Simulation summary

CrB (space group Cmcm) / LAK (remark: in its own antiferromagnetic order) / net magnetic moment μ 0.00 Bohr magnetons per atom
NaAlGe (space group P4/nmm) / revTPSS / V/N 21.1 A^3/atom; vs measured: volume = 21.46 Å³/atom (diffraction)
delafossite AgInO₂ / GGA-PBEsol / V/N 14.6 A^3/atom; vs measured: volume = 14.63 Å³/atom (diffraction)
jeppeite (K2Ti6O13) (space group C2/m) / rev-vdW-DF2 / lattice constant a 15.620 angstrom / lattice constant b 3.796 angstrom / lattice constant c 9.160 angstrom / interaxial angle β 99.73 deg
BaSn₂S₅ (space group Pccn) / r²SCAN / heat of formation -1.02 eV per atom
monoclinic Cu₂GeS₃ (space group Cc) / MS2 / lattice constant a 6.412 angstrom / lattice constant b 11.209 angstrom / lattice constant c 6.437 angstrom / interaxial angle β 108.95 deg; vs measured: a = 5.3 Å (on the paper's own axes)
LuN (space group Fm3̄m), on the r2SCAN structure / r²SCAN0 / calculated band gap 1.78 eV; vs measured: band gap = 1.6 eV (rock-salt)
RTA (RbTiO(AsO₄)) / GGA-PBEsol / heat of formation -2.20 eV per atom
rock-salt KI / MS2 / C33 29.5 GPa / C44 3.9 GPa / C66 3.9 GPa; vs measured: C44 = 3.8 GPa (single crystal, 298 K)
rock-salt MnO (space group Fm3̄m) / revTPSS / heat of formation -1.36 eV per atom; vs measured: formation enthalpy = -385 kJ/mol (cubic, 298 K)
hercynite (FeAl₂O₄) / r²SCAN0 / G_iso 90.4 GPa / polycrystalline Young's modulus E 238 GPa / aggregate Poisson's ratio 0.319 / C11 289 GPa / C12 185 GPa / C13 185 GPa; vs measured: shear modulus = 84.5 GPa (hercynite, spinel, single crystal, 298 K), Poisson's ratio = 0.324 (spinel, 298 K, Hill average from single-crystal constants, ultrasonic pulse), C11 = 266 GPa (single crystal, MHz ultrasonics), C12 = 182.5 GPa (single crystal, MHz ultrasonics)
PrAlO₃ (space group R3̄c) / rev-vdW-DF2 / C33 404 GPa / C44 122 GPa / C66 110 GPa